Simulation summary

Compound; Space group; System; observed; Theory; Remark; Result
LaRbO₂; R3̄m, No. 166; -; -; DFT (r2SCAN); -; "high-frequency dielectric constant 3.53; ionic dielectric constant ε_ion 15.2; real part of the refractive index 1.88; refractive index anisotropy (Δn) 0.152; sub-gap reflectivity R 0.093; electronic dipole polarizability 8.64 Å³ per formula unit"
olivine-type LuLiSiO₄; -; -; -; DFT (r2SCAN); -; "Li root mean square displacement (1D RMSD) at 0 K 0.101 Å; Lu root mean square displacement (1D RMSD) at 0 K 0.030 Å; Si root mean square displacement (1D RMSD) at 0 K 0.041 Å; O root mean square displacement (1D RMSD) at 0 K 0.056 Å"
ZnCuBa₂O₂Se₂; P3m1, No. 156; evaluated at temperature T = 300 K; -; DFT (r2SCAN); -; "frequency ω at which the normalized cumulative κL of 100 nm grains reaches 50% 54 cm^-1; frequency ω at which the normalized cumulative κL of 100 nm grains reaches 90% 130 cm^-1"
Ba₄SeS₃; P2/m, No. 10; evaluated at temperature T = 300 K; -; r²SCAN+rVV10; -; "lattice contribution to the thermal conductivity parallel to a 3.6 W/mK; LTC along the b-axis 4.0 W/mK; lattice thermal conductivity along the c axis 4.2 W/mK"
MnGa2S4; I-4; -; -; r²SCAN and HSE06; -; total (electronic + ionic) dielectric constant 8.1
SrP2; P21/c; holes; -; r²SCAN with spin–orbit coupling; The undoped crystal's own electrons and holes change the coefficient by 10 μV/K or more up to 10¹⁸ per cm³ at 900 K, and the second set's often at heavier doping and lower temperature too. Those values hang on the gap, and on giving electrons and holes the same relaxation time. r2SCAN usually makes a gap too narrow. HSE06 gives these bands a gap of 1.44 eV; "thermopower S with 1e+18 carriers/cm³ at 300 K 530 uV/K; thermopower S with 1e+19 carriers/cm³ at 300 K 332 uV/K; thermopower S with 1e+20 carriers/cm³ at 300 K 147 uV/K; thermopower S with 1e+21 carriers/cm³ at 300 K 45 uV/K"
PbSb₂Te₄; R3̄m, No. 166; -; -; r²SCAN+rVV10; -; "average Pb vibrational frequency ωav 58 cm^-1; average Sb vibrational frequency ωav 86 cm^-1; average Te vibrational frequency ωav 89 cm^-1"
MgK₄Br₆; R3̄c, No. 167; -; -; r²SCAN+rVV10; -; cv at 298 K 0.405 J/(g K)
YLaS₃; Pnma, No. 62; -; -; DFT (r2SCAN); -; "mean on-site force constant Φii of La 127 N/m; mean on-site force constant Φii of Y 119 N/m; mean on-site force constant Φii of S 99 N/m"
TiCsBr₃; C2/m, No. 12; -; -; r²SCAN+U+rVV10; -; "Cs root mean square displacement (1D RMSD) at 0 K 0.054 Å; Ti root mean square displacement (1D RMSD) at 0 K 0.051 Å; Br root mean square displacement (1D RMSD) at 0 K 0.052 Å"
TlCuZrS3; Cmcm; holes; -; r²SCAN with spin–orbit coupling; The undoped crystal's own electrons and holes change the coefficient by 10 μV/K or more up to 10¹⁹ per cm³ at 900 K, and the second set's often at heavier doping and lower temperature too. Those values hang on the gap, and on giving electrons and holes the same relaxation time. r2SCAN usually makes a gap too narrow. HSE06 gives these bands a gap of 1.54 eV; "(PF/τ)_max (300 K) 8.4 ×10¹⁰ W/(m K² s); (PF/τ)_max (600 K) 16 ×10¹⁰ W/(m K² s); (PF/τ)_max (900 K) 27 ×10¹⁰ W/(m K² s)"
CaZnGa3; I-4m2; -; -; DFT (r2SCAN); -; "intraband plasma frequency Ωp 5.2 eV; rms electron speed at EF 0.99 ×10⁶ m/s; logarithmic average phonon frequency ω_log 13 meV; ħω̄_2 17 meV; product λ⟨ω²⟩ of electron-phonon coupling strength and mean-square phonon energy 90 meV²; energy below which phonons contribute 50% of the EPC constant λ 15 meV"
MnP-type PdGe; Pnma, No. 62; -; Debye temperature = 299 K (orthorhombic MnP-type, ceramic, calorimetric, low-temperature specific heat fit below 6 K); DFT (r2SCAN); -; "highest phonon frequency ω_max 236 cm^-1; average phonon frequency 146 cm^-1; Debye temperature from the mean phonon frequency 280 K; maximum phonon gap 0 cm^-1; energy of zero-point lattice vibrations 27.1 meV per atom; cv at 298 K 0.266 J/(g K)"
InAlSb2; R3m; -; -; DFT (r2SCAN); -; "powder SHG coefficient 116 pm/V; largest nonlinear optical coefficient d with fundamental and second harmonic polarised in the same direction 176 pm/V; nonlinear optical Miller delta δM 0.087 pm/V"
PtAgF₆; P1̄, No. 2; evaluated at temperature T = 300 K; -; DFT (r2SCAN); -; "third-order force as a percentage of the second-order force for classical thermal displacements 18; four-phonon percentage of the total scattering rate of heat-carrying phonons 17; coherence contribution to lattice thermal conductivity in percent 15"
In₂CuAgS₄; I4̄, No. 82; conduction electrons; -; r²SCAN with spin–orbit coupling; The undoped crystal's own electrons and holes change the coefficient by 10 μV/K or more up to 10¹⁸ per cm³ at 600 K and up to 10¹⁹ at 900 K, and the second set's often at heavier doping and lower temperature too. Those values hang on the gap, and on giving electrons and holes the same relaxation time. r2SCAN usually makes a gap too narrow. HSE06 gives these bands a gap of 1.26 eV; "thermopower S with 1e+18 carriers/cm³ at 900 K -202 uV/K; thermopower S with 1e+19 carriers/cm³ at 900 K -178 uV/K; thermopower S with 1e+20 carriers/cm³ at 900 K -74 uV/K"